DFT results

Task: estimate the GGA-PBE result for a (001) thin film of Nb (around 10 angstroms thick, outermost niobium swapped out for silver).
Answer: E_vac − E_F 4.4 eV

Q: What does PET-MAD-S 1.6 (machine-learned potential) give for Os1 S2 (Pnnm, no. 58)?
A: The V/N is 16 Å³/atom.
Experiment gives Os1 S2 (Pa-3) a volume of 14.79 Å³/atom (diffraction).

Task: estimate the DFT-LDA result for Bi2 Ge1 Te4 (R3m, no. 160).
Answer: V/N 31 Å³/atom
In experiments on Bi2 Ge1 Te4 (R-3m), the volume is 29.61 Å³/atom (diffraction).

Task: estimate the PET-MAD-S 1.6 (machine-learned potential) result for Cl1 Li1 N1 Sc1 (R3m, no. 160).
Answer: arithmetic mean of the Voigt and Reuss shear moduli 45.06 GPa, Young's modulus E in the Hill approximation 112.6 GPa, Poisson's ratio (Hill) 0.249, longitudinal sound velocity v_l (polycrystalline) 6.711 km s⁻¹, transverse wave speed c_T in a polycrystalline solid 3.880 km s⁻¹ and Debye temperature (elastic) 531.4 K

Task: estimate the GGA-PBEsol result for the (100) surface of VS (Pnma) (11.7 Å film).
Answer: DOS within ~0.2 eV of E_F 0.864 states/eV per atom

Task: estimate the PBEsol+U result for a sheet of HfSTe (under +2% of biaxial strain in its plane).
Answer: theoretical HOMO-LUMO energy gap ΔE_HL 0.194 eV

Task: estimate the GGA-PBEsol result for Sb_Te in ordered Hg₀.₇₅Zn₀.₂₅Te (P4̄3m, no. 215) (1 in every 16 substituted) (remark: doubtful).
Answer: ΔE_sub 0.9 eV

Q: What does GGA-PBE give for Rh_Co⁰ in Al2 Co1 Rh1 (P4/mmm, no. 123) (32 atoms per supercell)?
A: The DOS within ~0.4 eV of E_F is 0.345 states/eV per atom, the electron spin polarization in an energy window around E_F is 17.03 %, the net spin magnetic moment per cell is 1.808 μB and the maximum local spin moment is 0.370 μB.

Task: estimate the GGA-PBE result for the (110) surface of β-Sn (I41/amd) (8.2 Å film).
Answer: E_vac − E_F 4.3 eV
Experimentally, Sn (I41/amd) has a work function of 4.4 eV (W0 in W = W0 + alpha T, extrapolated to 0 K, thermionic emission).

Task: estimate the DFT-LDA result for Mo1 Sn1 Te8 Zr2 (P2/m, no. 10) (remark: not the ground state).
Answer: DOS within ~0.4 eV of E_F 0.588 states/eV per atom and maximum local spin moment 0.014 μB

Q: What does vdW-DF-cx give for a sheet of ZrPtSe2Te2 (Pm) (2 layers) (remark: doubtful)?
A: The E_vac − E_F is 4.9 eV.

Q: What does RPBE+D3 give for a (100)-oriented surface of ordered GaP₀.₂As₀.₄Sb₀.₄ (Imm2, no. 44) (8.3 Å thick)?
A: The theoretical VBM–CBM gap is 1.0 eV.

Task: estimate the GGA-PBE result for Oᵢ⁰ in La1 O8 Sc1 Ta2 (Cm, no. 8) (24 atoms per supercell).
Answer: maximum atomic displacement in the host lattice 0.755 Å

Task: estimate the GGA-PBEsol result for the (100) surface of D023 ZrAl3 (I4/mmm) (10.0 Å film).
Answer: average nearest-neighbor distance 2.817 Å, height difference between the highest and lowest nuclei in the film 8.334 Å and minimum nearest-neighbour distance 2.784 Å

Q: What does PET-OMAD-S (machine-learned potential) give for Hf1 N1 Zr1 (Pmn2₁, no. 31) (remark: doubtful: the cell is unstable against strain in DFT)?
A: The arithmetic mean of the Voigt and Reuss shear moduli is 88.73 GPa and the Young's modulus E in the Hill approximation is 227.9 GPa.

Q: What does rev-vdW-DF2 give for V_Sb⁰ in Bi1 Sb1 Se1 Te2 (P1̄, no. 2) (30 atoms per supercell) (remark: doubtful)?
A: The net spin magnetic moment per cell is 0.146 μB and the maximum local spin moment is 0.042 μB.

Q: What does PET-MAD-S 1.6+D3(BJ) (machine-learned potential) give for Se2S (C2) (remark: doubtful: it relaxed to a cell whose proportions differ from the given one's by over 8%)?
A: The ΔH_mix from the P3121 end members S and Se is 25.78 meV per atom.

Q: What does GGA-PBE give for a (100)-oriented surface of Hg1 O6 Te1 W1 (P4̄2₁m, no. 113) (10.6 Å thick)?
A: The ionization potential (IP) is 7.5 eV.

Q: What does LAK give for Fe2P-type Co₂P?
A: The DOS within ~0.4 eV of E_F is 0.581 states/eV per atom, the electron spin polarization in an energy window around E_F is -30.09 % and the maximum local spin moment is 1.412 μB.

Q: What does r²SCAN give for a (112̄0)-oriented surface of ordered KCd₀.₅Zn₀.₅Bi (P6̄m2, no. 187) (9.6 Å thick)?
A: The surface energy is 0.4 J/m^2.

Q: What does r²SCAN give for Mg2Zn4S3Te3 (Cm)?
A: The enthalpy of formation is -0.9 eV per atom.

Task: estimate the GGA-PBE result for V_S⁰ (site 5 of 6) in a sheet of Nb1 Pd1 S6 Ta1 (27 atoms per supercell) (remark: doubtful).
Answer: E_vac − E_F 5.3 eV

Task: estimate the PW91 result for Sb substituting for Nb in TaNb2N3 (P-6m2) (1 in 8) (remark: doubtful: the average over energy may be far from the value at the Fermi level itself, and can even change the other way).
Answer: DOS within ~0.4 eV of E_F 0.155 states/eV per atom

Q: What does PET-OMat-S (machine-learned potential) give for Ga1 Pt3 (R3̄m, no. 166)?
A: The V/N is 15 Å³/atom.
As measured, Ga1 Pt3 (P4/mbm) has a volume of 14.76 Å³/atom (diffraction).

Q: What does GGA-PBE give for a (100)-oriented surface of O4 Sn1 Ti1 (I4̄m2, no. 119) (7.6 Å thick)?
A: The ionization potential (IP) is 7.0 eV.

Task: estimate the PET-OMat-S (machine-learned potential) result for V_Y⁰ in Bi2 Li3 Y1 (P3̄m1, no. 164) (pure-element reservoirs, 36-atom supercell).
Answer: defect formation energy 3.1 eV

Task: estimate the GGA-PBEsol result for a (010)-oriented surface of ordered Hf₀.₅Zr₀.₅O₂ (Pmmn, no. 59) (5.4 Å thick).
Answer: ionization potential (IP) 4.9 eV

Q: What does GGA-PBEsol give for a (110)-oriented surface of Al1 Sb1 (19.8 Å thick)?
A: The theoretical minimum vertical band gap is 1.227 eV.
When bulk Al1 Sb1 (F-43m) is measured, the smallest direct gap is 2.22 eV.

Task: estimate the r²SCAN result for a (110)-oriented surface of B2 Co1 Fe3 (Fmm2, no. 42) (7.2 Å thick).
Answer: E_vac − E_F 4.1 eV

Q: What does PET-OMat-S (machine-learned potential) give for ordered FeTe₀.₅Se₁.₅ (Pm, no. 6)?
A: The transverse wave speed c_T in a polycrystalline solid is 3.299 km s⁻¹ and the Debye temperature (elastic) is 417.5 K.

Task: estimate the PBE0@PBE result for the (11-20) surface of CdBeSeTe (P3m1) (6.2 Å film).
Answer: E_vac − E_CBM 3.2 eV

Q: What does PET-OMat-S (machine-learned potential) give for Au2AgSn (Fm-3m)?
A: The V/N is 20 Å³/atom.